Benchmark for Fe3C (Pnma)

Volume. In the lab it is 9.66 Å³/atom (4 K, diffraction), 9.67 Å³/atom (120 K, diffraction) and 9.67 Å³/atom (80 K, diffraction). Calculations give 9.031 Å³/atom with PBEsol, 9.534 Å³/atom with MACE-MPA-0 (machine-learned potential) and 9.433 Å³/atom with PET-OMat-S (machine-learned potential).

Density. Experiment gives 7694 kg/m³, or 7.694 g/cm³ (298 K), 7.68 g/cm³ (cohenite, calculated from X-ray cell), 7.67 g/cm³ (orthorhombic) and 7.66 g/cm³ (cementite). Calculations give 8.251 g/cm³ with PBEsol and 8.632 g/cm³ with LDA.